{"compound": "In5GaTe6", "system": "ultrathin sheet", "method": "LDA", "electron affinity χ [eV]": 4.32}
{"compound": "Ag2AlIn", "space_group": "Pmm2", "method": "PBE", "volume per atom [Å³/atom]": 19.3}
{"compound": "rhombohedral TaNbCN", "space_group": "R-3m", "method": "PET-OMAD-S (machine-learned potential)", "remark": "without LO-TO splitting", "highest-frequency Γ mode without LO–TO splitting [1/cm]": 707}
{"compound": "3C-SiC", "space_group": "F-43m", "experiment": "volume 10.35 Å³/atom (diffraction)", "method": "revPBE", "volume per atom [Å³/atom]": 10.7}
{"compound": "tetragonal FeAg", "space_group": "P4/mmm", "method": "PW91", "DOS near EF (about ±0.4 eV) [states/eV per atom]": 0.887, "spin polarization ratio near the Fermi energy [%]": -65.82, "largest local spin magnetic moment μ_spin [μ_B]": 2.827, "direction-averaged Drude plasma frequency [eV]": 6.723, "unscreened plasma energy in the basal plane [eV]": 6.685, "bare c-axis plasma frequency ωp,c [eV]": 6.798}
{"compound": "orthorhombic Pt2SiGe", "space_group": "Pmc21", "method": "PET-OMat-S (machine-learned potential)", "lowest optical-branch frequency at the BZ center (negative for an imaginary mode) [1/cm]": -33.42}
{"compound": "orthorhombic In2GaPAs2", "space_group": "Imm2", "method": "PBEsol", "E_form [eV atom⁻¹]": -0.22}
{"compound": "hexagonal PdSe", "space_group": "P63/mmc", "system": "(11-20) surface, 7.6 Å thin film", "method": "r2SCAN", "vacuum work function [eV]": 5.13}
{"compound": "trigonal S", "space_group": "P3221", "experiment": "S (Fddd): band gap 2.6 eV (300 K)", "method": "HSE06", "calculated max. energy gap near EF [eV]": 3.683, "calculated ε(lowest unoccupied) − ε(highest occupied) [eV]": 3.683}
{"compound": "ScInN2", "space_group": "R-3m", "system": "neutral In vacancy, 28-atom cell", "method": "r2SCAN", "remark": "doubtful: the moment doesn't fit the electron count, so bands are partly filled on this k-mesh", "calculated max. energy gap near EF [eV]": 2.220, "calculated ε(lowest unoccupied) − ε(highest occupied) [eV]": 0.000}
{"compound": "tetragonal BaO2", "space_group": "I4/mmm", "system": "(001) surface, 6.9 Å film", "method": "LDA", "remark": "doubtful: it includes the strain energy of another functional's geometry", "surface energy per unit area [J/m²]": 0.43}
{"compound": "thenardite (Na2SO4)", "system": "neutral vacancy on the sulfur sublattice, supercell size: 28 atoms", "method": "PBE", "net spin magnetic moment per cell [μ_B]": 6, "largest local spin magnetic moment μ_spin [μ_B]": 1.341}
{"compound": "rhombohedral CdCl2", "space_group": "R-3m", "system": "ultrathin sheet, 1-layer slab", "method": "LDA", "remark": "doubtful: it includes the strain energy of another functional's geometry", "E_form [eV atom⁻¹]": -1.21}
{"compound": "α-PtO2", "space_group": "P-3m1", "system": "sheet, 3 layers", "method": "rev-vdW-DF2", "calculated minimum vertical band gap [eV]": 1.928}
{"compound": "trigonal InGaAlN3", "space_group": "P3m1", "system": "neutral gallium-on-aluminum antisite (site 1 of 2), relative to the pure elements, supercell of 36 atoms", "method": "PET-OMat-S (machine-learned potential)", "ΔEf [eV]": 1.74}
{"compound": "trigonal Au3Mg2", "space_group": "P-3m1", "system": "(0001) surface, 5.6 Å thin film", "method": "LDA", "remark": "doubtful: it includes the strain energy of another functional's geometry", "surface energy per unit area [J/m²]": 0.98}
{"compound": "rhombohedral InSbSe3", "space_group": "R3m", "system": "ultrathin sheet, 1-layer slab", "method": "PET-OMAD-S+D3(BJ) (machine-learned potential)", "energy of cleavage [J/m²]": 0.67}
{"compound": "monoclinic In3GaSb4", "space_group": "Cm", "system": "(0 1 0) surface, 6.9 Å thin film", "method": "vdW-DF-cx", "calculated minimum vertical band gap [eV]": 0.516}
{"compound": "rock-salt NaH", "system": "(1 1 0) surface, 6.8 Å thin film", "method": "LDA", "ionisation energy [eV]": 4.17}
{"compound": "rock-salt AgCl", "space_group": "Fm-3m", "system": "(0 0 1) surface, 11.2 Å thin film", "method": "r2SCAN", "remark": "doubtful: it includes the strain energy of another functional's geometry", "surface energy per unit area [J/m²]": 0.24}
{"compound": "SnGeS2TeSe", "system": "sheet", "method": "rev-vdW-DF2", "DOS near EF (about ±0.4 eV) [states/eV per atom]": 0.305}
{"compound": "trigonal LaYO3", "space_group": "P3m1", "system": "(11-20) surface, 5.7 Å thin film", "method": "BLYP", "calculated E_gap [eV]": 2.41}
{"compound": "Cu2SeS3", "space_group": "Pm", "method": "PET-OMAD-S (machine-learned potential)", "volume per atom [Å³/atom]": 16.5}
{"compound": "Co2NiSi6", "space_group": "P-3m1", "system": "neutral Si vacancy (next to 3 Co, 1 Ni and 6 Si), 36-atom cell", "method": "PBE", "mean outward relaxation of the nearest neighbours around the defect [angstrom]": -0.007, "largest displacement of a host atom [angstrom]": 0.104}